Calculated properties

compound & symmetry & case & functional & calculated direct gap E_g,dir [eV] & experimental value \\
\hline
Mg5STe4 & R3m & - & hybrid DFT (HSE06) & 2.708 & - \\
tetragonal sodium niobium oxide & P4/mbm & ε_biax = +2% in the (110) plane, all other strains zero & HSE06@PBE & 3.620 & unstrained NaNbO3 (Pbcm): smallest direct gap 4.45 eV (295 K, spectroscopic ellipsometry) \\
NaSb2NbO6 & P4mm & at 1 GPa & optB86b-vdW & 1.231 & - \\
Ga4P3Sb & Amm2 & using the Ga4P3As cell parameters & hybrid DFT (HSE06) & 1.114 & - \\